{"compound": "Li2Pd2H", "space_group": "P4/mmm", "method": "r²SCAN", "volume [Å³ per atom]": 12}
{"compound": "Fe19Si12O48", "space_group": "P-1, triclinic", "method": "r2SCAN+U", "volume [Å³ per atom]": 11}
{"compound": "C49 HfSi2", "space_group": "Cmcm", "measured": "density 8.03 g/cm³ (orthorhombic, theoretical (X-ray) density)", "method": "r²SCAN", "density [g/cm³]": 8.03, "energy above competing phases [meV/atom]": 10, "cohesive energy [eV/atom]": 5.79, "states at Fermi level [per eV per atom]": 0.21}
{"compound": "pyrochlore Ho2V2O7", "method": "r²SCAN", "volume [Å³ per atom]": 11}
{"compound": "NiAl31O48", "space_group": "P1, triclinic", "method": "r²SCAN", "volume [Å³ per atom]": 9}
{"compound": "ScInS3", "space_group": "Cmc21", "system": "gap: HSE06, wavelength: 589, thickness: 500", "method": "r2SCAN with independent particles and HSE06's gap, at long wavelengths", "long-wave refractive index by independent particles": 2.42, "long-wave birefringence by independent particles": 0.206}
{"compound": "Bi2MgSnO6", "space_group": "R3, rhombohedral", "method": "r2SCAN+rVV10", "energy of formation [eV per atom]": -1.9}
{"compound": "ordered Ta0.5Nb0.5C", "space_group": "R-3m, rhombohedral", "system": "single ytterbium impurity atom", "method": "r²SCAN", "heat of solution of Yb [eV]": -1.24, "heat of solution of Yb at saturation [eV]": 0.14, "change of volume by one atom of Yb [Å³]": 4.0}
{"compound": "InAsSe", "space_group": "Pnma, orthorhombic", "method": "r2SCAN+rVV10", "barrier to sliding [meV/Å²]": 6.80, "barrier to sliding, at the harder gap if there are two [meV/Å²]": 6.80}
{"compound": "Ba4ZrN4", "space_group": "P-1, triclinic", "method": "the study of doping limits (r2SCAN, against HSE06's band edges)", "n-type doping limit below the conduction-band bottom [eV]": 0.17, "p-type doping limit above the valence-band top [eV]": 0.73}
{"compound": "Sc12Ni6Al", "space_group": "Im-3, cubic", "method": "r2SCAN+rVV10", "energy of formation [eV per atom]": -0.3}
{"compound": "Zr2Mo2C3", "space_group": "C2/m, monoclinic", "system": "single gold impurity atom", "method": "r²SCAN", "heat of solution of Au [eV]": 2.71, "heat of solution of Au at saturation [eV]": 2.88, "change of volume by one atom of Au [Å³]": 3.6}
{"compound": "LiHoSe2", "space_group": "R-3m, rhombohedral", "method": "r2SCAN+rVV10", "energy of formation [eV per atom]": -2.0}
{"compound": "Mg3Ag4", "space_group": "I4/mmm, tetragonal", "system": "neutral missing Mg atom (v_Mg)", "method": "r²SCAN", "change of the net moment by a vacancy [μB]": 0.00}
{"compound": "BaY2Si2O7F2", "space_group": "P-1, triclinic", "measured": "volume 13.37 Å³/atom (293 K, diffraction)", "method": "r²SCAN", "volume [Å³ per atom]": 13}
{"compound": "Hf7Sn8RuF48", "space_group": "I4/mmm, tetragonal", "method": "r2SCAN0", "density [g/cm³]": 4.01, "energy above competing phases [meV/atom]": 122}
{"compound": "AgInS2", "space_group": "Pna21", "measured": "band gap 1.96 eV (orthorhombic, single crystal); AgInS2 (chalcopyrite, I-42d): density 5 g/cm³ (low-temperature form)", "method": "HSE", "calculated least direct gap [eV]": 1.66, "density [g/cm³]": 4.79, "energy above competing phases [meV/atom]": -63}
{"compound": "Sr3Cu2O6", "space_group": "I4/mmm, tetragonal", "method": "r²SCAN", "density [g/cm³]": 5.50, "energy above competing phases [meV/atom]": 62, "cohesive energy [eV/atom]": 4.73, "states at Fermi level [per eV per atom]": 0.17}
{"compound": "FeB-type MnB (210)", "system": "slab: large", "method": "RPBE", "adsorption energy of H by RPBE [eV]": -0.37, "adsorption energy of S by RPBE [eV]": -1.55, "adsorption energy of H less that of S by RPBE [eV]": 1.18}
{"compound": "Na2Zn2Si2O7", "space_group": "Ama2, orthorhombic", "method": "r²SCAN", "shear modulus [GPa]": 41, "Young's modulus [GPa]": 103}
{"compound": "NaYI4", "space_group": "P2/c, monoclinic", "method": "r²SCAN", "bulk modulus [GPa]": 14}
{"compound": "ordered Co3Ge0.5Si0.5", "space_group": "P4/mmm, tetragonal", "system": "single niobium impurity atom", "method": "r²SCAN", "change of volume by one atom of Nb [Å³]": 10.0}
{"compound": "Ag8MgZn15Al8O32", "space_group": "I-4", "method": "r2SCANh", "calculated band gap with spin-orbit coupling [eV]": 1.65, "density [g/cm³]": 5.59, "energy above competing phases [meV/atom]": 90}
{"compound": "LiBa4Mo2N7", "space_group": "P2/c, monoclinic", "method": "HSE", "calculated band gap [eV]": 2.8}
{"compound": "UTaC2", "space_group": "I41/amd", "method": "r2SCAN+rVV10", "net moment [μB per atom]": 0.0}
{"compound": "Pu4Ru7Ge6", "space_group": "Im-3m, cubic", "method": "r²SCAN", "energy of formation [eV per atom]": -0.6}
{"compound": "Sc3ZrSi8", "space_group": "Pmm2, orthorhombic", "method": "r²SCAN", "shear modulus [GPa]": 81, "Young's modulus [GPa]": 192}
{"compound": "CdSnSb2", "space_group": "I-42d", "system": "interstitial H", "method": "r2SCAN+rVV10, against HSE06's band edges", "formation energy of interstitial H⁺ at the valence-band top [eV]": 1.36}
{"compound": "ordered Hg0.8Zn0.2S", "space_group": "R3m, rhombohedral", "method": "HSE", "calculated band gap [eV]": 0.7}
{"compound": "Ni5Pt2 (31-1)", "space_group": "C2/m, monoclinic", "method": "r²SCAN", "work function [eV]": 5.0}
{"compound": "Cu2MgSiTe4 (102)", "space_group": "I-42m, tetragonal", "method": "HSE06, as a correction to r2SCAN+rVV10", "ionisation energy by HSE06 [eV]": 5.48, "electron affinity by HSE06 [eV]": 3.92}
{"compound": "InSbTe3", "space_group": "R3m, rhombohedral", "method": "r2SCAN+rVV10", "bulk modulus [GPa]": 31}